Calculated properties

Experimentally, Ag3PS4 (Pmn21) has an optical gap of 2.43 eV (at room temperature, by diffuse reflectance). According to HISS, Ag3PS4 (Pmn21) has a calculated band gap of 2.8 eV.

At the LDA level, TiZr2S6 (C2/m) shows a calculated band gap of 0.4 eV.

According to r²SCAN, Cs2TeBr4I2 (I4/mmm) has a hole conductivity effective mass (directional harmonic mean) of 1.131 m_0.

At the MS-PBEl level, Cr4Ru (I4/m) ((001)-plane biaxial strain: +1%) shows a V/N of 12 Å3/atom.

According to HSE06, RbCsS (P4/nmm) has a ρ_calc of 3.428 g/cm3, a mean nearest-neighbor separation of 3.250 Å, a unit-cell edge length a of 5.316 Å, a c-axis lattice parameter of 8.584 Å and an average distance from the Cs site to its 4 nearest neighbors of 3.418 Å.

According to r²SCAN, HfVC (Pmn21) has a formation energy from the elements of -0.6 eV atom⁻¹.

According to SevenNet-0 (machine-learned potential), BiSbNb2O8 (I-4) has a formation energy from the elements of -2.0 eV atom⁻¹.

According to r²SCAN, Ru3Al (Fm-3m) (on the lattice of Fe3Al) has a lowest zone-centre optic mode frequency (negative when imaginary) of 276.6 cm-1.

According to MACE-MPA-0 (machine-learned potential), Sr2OsRuFe2Si4 (C222) (remark: not the ground state) has a lowest zone-centre optic mode frequency (negative when imaginary) of 87.29 cm-1.

According to LDA, Au2GeSe3 (Imm2) has a density of states within about 0.2 eV of the Fermi energy of 0.279 states/eV per atom.

At the optB88-vdW level, HfSSe (P-3m1) shows a lowest zone-centre optic mode frequency (negative when imaginary) of 28.39 cm-1.

According to SevenNet-0 (machine-learned potential), ScZrP2 (P4/mmm) has a B0 of 122 GPa.